Computed values

Task: estimate the PET-OMat-S (machine-learned potential) result for tetragonal rhenium manganese indium carbide Re₃Mn₃In₂C₂ in P4̄m2, tetragonal (remark: not the ground state; without LO-TO splitting).
Answer: highest optical phonon frequency at Γ 681 cm⁻¹

Q: What does HSE06 give for a sheet of VSSe (remark: doubtful: this k-mesh is coarse for a metal)?
A: The vacuum work function is 4.70 eV.

Q: What does SevenNet-0 (machine-learned potential) give for monoclinic hafnium niobium oxide HfNbO₄ in P2₁/c, monoclinic?
A: The shear modulus (VRH average) is 61.51 GPa, the E_VRH is 167.7 GPa, the energy relative to the R3̄m phase is -76.49 meV per atom, the Poisson's ratio (Voigt–Reuss–Hill average) is 0.363, the isotropic aggregate VP is 6.216 km s⁻¹ and the transverse sound velocity vt of the polycrystalline aggregate is 2.884 km s⁻¹.

Q: What does PBE give for LaFe4P12 in Im-3 (-1.6% uniaxial strain along [111])?
A: The DOS within ~0.4 eV of EF is 0.305 states/eV per atom, the strain-induced change in total energy is 3.227 meV per atom and the applied uniaxial stress (σ > 0 for tension) is -4.532 GPa.

Q: What does PBE give for Hg3Sb2P4 in P-43m (remark: doubtful: it includes the strain energy of another functional's geometry)?
A: The E_form is 0.32 eV atom⁻¹.

Task: estimate the HSE06@PBE result for monoclinic indium gallium aluminum sulfide InGaAl₂S₆ in Cm, monoclinic.
Answer: calculated lowest direct bandgap 3.293 eV

Q: What does PBEsol give for Fe2Co in R32 (-1.5% biaxial strain in the (0001) plane)?
A: The DOS within ~0.2 eV of EF is 1.386 states/eV per atom and the avg. in-plane stress (+ = tension) is -11.03 GPa.

Q: What does PBE+U give for double perovskite strontium gadolinium tantalate?
A: The volume is 14.7 Å³/atom.

Q: What does PBEsol give for rhombohedral zinc bismuth tin oxide ZnBi₂SnO₆ in R3, rhombohedral (+1.5% uniaxial strain along [11-20])?
A: The cell length c is 14.19 angstrom, the density ρ is 8.631 g/cm3, the mean nearest-neighbour (NN) spacing is 2.089 angstrom, the minimum first-shell distance around O is 2.026 angstrom, the longest O–X distance (X = first-shell neighbor) is 2.531 angstrom and the mean lateral strain ε_lat is -0.563 %.

Q: What does LDA give for monoclinic scandium gallium aluminum oxide ScGa₂AlO₆ in Cm, monoclinic?
A: The average electron effective mass is 0.33 m_e.

Q: What does PBE give for rhombohedral lanthanum yttrium aluminum oxide LaYAl₂O₆ in R32, rhombohedral (+0.75% biaxial strain in the (10-10) plane)?
A: The cell length c is 13.10 angstrom and the density ρ is 5.751 g/cm3.

Q: What does PBEsol give for tetragonal tin tungsten oxide SnWO₅ in I4mm, tetragonal (at 6 GPa)?
A: The volume is 17.7 Å³/atom.

Q: What does PET-MAD-S 1.6 (machine-learned potential) give for monoclinic yttrium scandium indium nitride Y₂ScInN₄ in P2/m, monoclinic?
A: The volume is 13.3 Å³/atom.

Task: estimate the PBEsol result for Hg2AsF in R3m (at 10 GPa).
Answer: DOS within ~0.2 eV of EF 0.263 states/eV per atom and mean Fermi velocity ⟨vF⟩ 6.491 10⁵ m/s

Q: What does rigid-ion Morse (force field) give for monoclinic GeO₄Si in C2, monoclinic (+0.8% biaxial strain in the (001) plane)?
A: The volume is 18.1 Å³/atom.

Task: estimate the PBE+D3(BJ) result for trigonal hafnium vanadium sulfide HfVS₄ in P3̄m1, trigonal (-2% biaxial strain in the (0001) plane) (remark: doubtful).
Answer: strain-induced change in total energy 8.433 meV per atom

Task: estimate the PBE result for cubic Si₃N₄ (silicon nitride) in Fd3̄m, cubic (on the lattice of Ge3N4).
Answer: lowest zone-center optical phonon frequency (negative if imaginary) 220.5 cm⁻¹, ε∞ (isotropic average) 6.258, long-wavelength refractive index n∞ averaged over polarisation directions 2.502 and ne − no 0.000
As measured, unstrained Si3N4 (amorphous) has an electronic permittivity of 4.2. As measured, unstrained Si3N4 (amorphous, noncrystalline) has a refractive index of 2.066 (at 413.3 nm).

Q: What does r²SCAN+rVV10 give for hexagonal BP (boron phosphide) in P6̄m2, hexagonal?
A: The E_form is -0.07 eV atom⁻¹.
In experiments on BP (cubic, F-43m), the formation enthalpy is -29 kcal/mol (295 K, from violet phosphorus).

Task: estimate the PBEsol result for Mg2AsO5 in Pnnm.
Answer: volume 13.2 Å³/atom

Task: estimate the PBEsol result for tetragonal hafnium vanadium oxide HfVO₄ in I4̄m2, tetragonal.
Answer: DOS within ~0.2 eV of EF 0.559 states/eV per atom, electron spin polarization in an energy window around EF 95.41 %, max. atomic spin moment ms 0.986 μ_B and energy relative to the P21/c phase 18.43 meV per atom

Task: estimate the PBE+D3(BJ) result for hexagonal tungsten molybdenum selenide W₃MoSe₈ in P6̄m2, hexagonal (-0.5% biaxial strain in the (0001) plane).
Answer: volume 19.7 Å³/atom

Task: estimate the HSE06 result for tetragonal BaTiO3 in P4mm (+1% biaxial strain in the (110) plane).
Answer: calculated Eg 3.21 eV
In the lab, BaTiO3 (P4mm) shows a band gap of 3.3 eV (n-type).

Q: What does MACE-MPA-0 (machine-learned potential) give for cuprostibite (dicopper antimonide)?
A: The volume is 16.5 Å³/atom.
As measured, it has a volume of 16.28 Å³/atom (diffraction).

Q: What does r2SCAN give for a two-dimensional (2D) nanosheet of CdMoO₆Se (+3% biaxial strain in its plane)?
A: The hole effective mass (harmonic mean over directions) is 2.280 m_e, the strain-induced change in total energy is 9.472 meV per atom and the avg. in-plane σ2D (tension > 0) is 3.554 N/m.